Calculated properties

Q: What does DFT (r2SCAN) give for the (101̄0) face of trigonal Ca₇GeRu₁₆O₄₈ (P31m)?
A: The E_surf is 1.5 J/m².

Task: estimate the DFT (r2SCAN) result for orthorhombic FeCo₆Ga₅ (Cmmm).
Answer: average vacancy-set energy 0.64 eV

Task: estimate the DFT (r2SCAN) result for a dilute Cu impurity in orthorhombic W₂C (tungsten hemicarbide) (Pbcn).
Answer: enthalpy of solution of Cu 1.35 eV, E_sol(Cu) at the solubility limit 1.35 eV, ΔV per Cu atom -1.4 Å³ and heat of solution at saturation minus that from the element 0.00 eV

Q: What does a search for surface states (r2SCAN) give for double perovskite Sr₂CaWO₆ (P2₁/c) (remark: may differ on a face or cut of like energy)?
A: The calculated Eg(surface, semilocal) is 2.95 eV.

Q: What does DFT (r2SCAN) give for the (211) face of L12 ZrIr₃?
A: The E_surf is 3.0 J/m².

Q: What does r2SCAN+U give for MgMn2O4 (I41/amd)?
A: The V/N is 11 A^3/atom.
In experiments on MgMn2O4 (I41/amd), the volume is 10.88 Å³/atom (diffraction).

Q: What does hybrid DFT (HSE06) give for rhombohedral La(HCO₂)₃ (lanthanum(III) formate) (R3m)?
A: The calculated bandgap is 6.1 eV.

Q: What does r2SCAN+rVV10 give for the (011) face of monoclinic TaS₅ (P2₁/m) (remark: perhaps lowered by a distortion)?
A: The E_surf is 0.2 J/m².

Task: estimate the DFT (r2SCAN) result for Fe5Ni3 (P4/mmm).
Answer: largest atom-resolved magnetic moment 3.05 μ_B, magnetization 2.08 T, absolute spin polarisation at the Fermi level 57 % and energy of the lowest non-ferromagnetic order relative to the ferromagnetic state 67 meV per magnetic atom
In the lab, Fe0.625Ni0.375 (alloy) shows a saturation moment per atom of 1.914 μB (2 K, mean moment, mainly fcc).

Q: What does DFT (r2SCAN) give for orthorhombic SmFe₂Co₂B (Cmm2) (remark: 4f moments left out)?
A: The largest atom-resolved magnetic moment is 2.90 μ_B, the magnetization is 0.00 T, the absolute spin polarisation at the Fermi level is 0.00 % and the energy of the lowest non-ferromagnetic order relative to the ferromagnetic state is -14 meV per magnetic atom.
Experiment gives SmFe2Co2B (CeCo4B type, P6/mmm) a saturation magnetisation of 0.891 T (4.2 K).

Task: estimate the DFT (r2SCAN) result for the (100) face of orthorhombic lanthanum gallium oxide (Pnma).
Answer: E_surf 1.3 J/m²

Q: What does RPA, on RPBE's structures give for the (0001) face of niobium gallium carbide MAX phase (sites: 2)?
A: The E_ads^RPA(CO) is -2.20 eV.